compound, symmetry, system, experiment, theory, result
Cd₃In₂SnO₈, "Cm, #8", (010) in-plane biaxial strain of +1.6%, -, DFT (PBEsol), unit cell dimension a 18.69 Å; lattice parameter b 3.418 Å; lattice parameter c 6.383 Å; crystallographic density D_x 6.672 g cm⁻³; ⟨d_NN⟩ 2.117 Å; shortest Cd–neighbor distance in the first coordination shell 2.140 Å
Ga3Al2InSb6, Cm, -0.8% uniaxial strain along [100], -, DFT (PBEsol), unit cell dimension a 6.167 Å; lattice parameter b 16.86 Å; lattice parameter c 6.175 Å; crystallographic density D_x 6.552 g cm⁻³; ⟨d_NN⟩ 2.820 Å; shortest In–neighbor distance in the first coordination shell 2.945 Å
Sb2Te3, R-3m, -0.5% biaxial strain in the (0001) plane, "unstrained Sb2Te3 (R-3m): density 6.52 g/cm³; unstrained Sb2Te3 (tetradymite, R-3m): a = 4.25, c = 30.3 Å (298 K)", PBE+D3(BJ), unit cell dimension a 4.251 Å; lattice parameter c 30.02 Å; crystallographic density D_x 6.641 g cm⁻³; ⟨d_NN⟩ 3.029 Å; shortest Sb–neighbor distance in the first coordination shell 3.000 Å; longest Sb–neighbour distance in the first coordination sphere 3.145 Å
CuZnAlAs₂, "Pmmm, #47", -, -, DFT (PBE), unit cell dimension a 3.706 Å; lattice parameter b 3.827 Å; lattice parameter c 7.102 Å; crystallographic density D_x 5.041 g cm⁻³; ⟨d_NN⟩ 2.566 Å
MgZn₃O₄, "Pmm2, #25", (001) in-plane biaxial strain of +0.75%, -, DFT (PBE), unit cell dimension a 3.302 Å; lattice parameter b 6.586 Å; lattice parameter c 4.553 Å; crystallographic density D_x 4.770 g cm⁻³; ⟨d_NN⟩ 1.997 Å; shortest O–neighbor distance in the first coordination shell 1.983 Å
TiNbO₄, "Cmmm, #65", -, -, DFT (PBE), unit cell dimension a 6.683 Å; lattice parameter b 6.822 Å; lattice parameter c 2.987 Å; crystallographic density D_x 4.994 g cm⁻³; ⟨d_NN⟩ 2.005 Å
W4MoN5, P-6m2, -, -, DFT (r2SCAN), unit cell dimension a 2.858 Å; lattice parameter c 14.47 Å; crystallographic density D_x 14.62 g cm⁻³; ⟨d_NN⟩ 2.180 Å; shortest W–neighbor distance in the first coordination shell 2.150 Å; longest W–neighbour distance in the first coordination sphere 2.203 Å
Cd₄SSe₂Te, "P3m1, #156", -, -, DFT (PBEsol), unit cell dimension a 4.325 Å; lattice parameter c 14.16 Å; crystallographic density D_x 5.556 g cm⁻³; ⟨d_NN⟩ 2.615 Å
Cd₂BiTaO₆, "R3̄, #148", -, -, DFT (PBE), unit cell dimension a 5.821 Å; lattice parameter c 14.53 Å; crystallographic density D_x 8.308 g cm⁻³; ⟨d_NN⟩ 2.095 Å; shortest Bi–neighbor distance in the first coordination shell 2.383 Å; longest Bi–neighbour distance in the first coordination sphere 2.383 Å
ScGaO₃, "P6₃/mmc, #194", (0001) in-plane biaxial strain of +2%, -, DFT (PBEsol), unit cell dimension a 3.355 Å; lattice parameter c 11.49 Å; crystallographic density D_x 4.824 g cm⁻³; ⟨d_NN⟩ 1.975 Å; shortest Ga–neighbor distance in the first coordination shell 1.928 Å; longest Ga–neighbour distance in the first coordination sphere 1.937 Å
MgZnCd₂O₄, "Cmc2₁, #36", -, -, DFT (r2SCAN), unit cell dimension a 6.778 Å; lattice parameter b 12.02 Å; lattice parameter c 5.485 Å; crystallographic density D_x 5.625 g cm⁻³; ⟨d_NN⟩ 2.025 Å; shortest O–neighbor distance in the first coordination shell 1.953 Å
Mg₂AsBr, "R3m, #160", -, -, DFT (PBE), unit cell dimension a 4.410 Å; lattice parameter c 21.29 Å; crystallographic density D_x 2.826 g cm⁻³; ⟨d_NN⟩ 2.580 Å; shortest Mg–neighbor distance in the first coordination shell 2.478 Å; longest Mg–neighbour distance in the first coordination sphere 2.555 Å
NbS₂, -, nanosheet, -, DFT (PBEsol), unit cell dimension a 3.300 Å; ⟨d_NN⟩ 2.460 Å; geometric thickness (center to center of the outermost atoms) 3.113 Å
4H-Ge, -, initial structure: P63/mmc, "a = 3.99, c = 13.107 Å (4-layer polytype, powder X-ray diffraction refinement); Ge (cubic, Fd-3m): density 5.323 g/cm³ (298 K)", DFT (PBEsol), unit cell dimension a 4.017 Å; lattice parameter c 13.16 Å; crystallographic density D_x 5.248 g cm⁻³; ⟨d_NN⟩ 2.458 Å; shortest interatomic distance involving Ge 2.455 Å
NbWSe4, P-6m2, +2.4% biaxial strain in the (0001) plane, -, PBE+D3(BJ), unit cell dimension a 3.425 Å; lattice parameter c 12.54 Å; crystallographic density D_x 7.725 g cm⁻³; ⟨d_NN⟩ 2.578 Å; shortest Se–neighbor distance in the first coordination shell 2.563 Å; longest Se–neighbour distance in the first coordination sphere 2.593 Å
Ge₃Sn, "R3m, #160", -, -, DFT (PBE), unit cell dimension a 4.238 Å; lattice parameter c 20.80 Å; crystallographic density D_x 5.184 g cm⁻³; ⟨d_NN⟩ 2.548 Å
MnFeTe2, P-3m1, -1% uniaxial strain along [0001], -, DFT (PBE), unit cell dimension a 4.153 Å; lattice parameter c 5.272 Å; crystallographic density D_x 7.716 g cm⁻³; ⟨d_NN⟩ 2.655 Å; shortest Te–neighbor distance in the first coordination shell 2.674 Å; longest Te–neighbour distance in the first coordination sphere 2.803 Å
HfPtSe₂Te₂, "P2/m, #10", pressure: 1.5 GPa, -, DFT (r2SCAN), unit cell dimension a 6.388 Å; lattice parameter b 3.840 Å; lattice parameter c 6.214 Å; crystallographic density D_x 8.572 g cm⁻³; ⟨d_NN⟩ 2.635 Å; shortest Pt–neighbor distance in the first coordination shell 2.547 Å
wurtzite SiGe, "P6₃mc, #186", -, -, DFT (PBEsol), unit cell dimension a 3.913 Å; lattice parameter c 6.462 Å; crystallographic density D_x 3.903 g cm⁻³; ⟨d_NN⟩ 2.401 Å; shortest Ge–neighbor distance in the first coordination shell 2.401 Å; longest Ge–neighbour distance in the first coordination sphere 2.418 Å
Au₂In₃Sb, "R3m, #160", -, -, DFT (PBEsol), unit cell dimension a 4.649 Å; lattice parameter c 23.01 Å; crystallographic density D_x 9.946 g cm⁻³; ⟨d_NN⟩ 2.830 Å; shortest Sb–neighbor distance in the first coordination shell 2.857 Å; longest Sb–neighbour distance in the first coordination sphere 2.869 Å
TaSiC₂, "P3m1, #156", (0001) in-plane biaxial strain of +1%, -, DFT (PBEsol), unit cell dimension a 3.245 Å; lattice parameter c 16.20 Å; crystallographic density D_x 7.856 g cm⁻³; ⟨d_NN⟩ 1.963 Å; shortest C–neighbor distance in the first coordination shell 1.877 Å; longest C–neighbour distance in the first coordination sphere 2.128 Å
Ni₂NF, "P4̄m2, #115", -, -, DFT (PBEsol), unit cell dimension a 2.682 Å; lattice parameter c 5.565 Å; crystallographic density D_x 6.237 g cm⁻³; ⟨d_NN⟩ 1.869 Å
ZrTe, "P6̄m2, #187", (0001) in-plane biaxial strain of +0.75%, "unstrained ZrTe (P-6m2): a = 3.763, c = 3.862 Å (diffraction)", DFT (PBE), unit cell dimension a 3.814 Å; lattice parameter c 3.855 Å; crystallographic density D_x 7.484 g cm⁻³; ⟨d_NN⟩ 2.926 Å; shortest Zr–neighbor distance in the first coordination shell 2.926 Å; longest Zr–neighbour distance in the first coordination sphere 2.926 Å
ScMnB3C, Pbam, -, -, DFT (PBE), unit cell dimension a 5.644 Å; lattice parameter b 10.81 Å; lattice parameter c 3.306 Å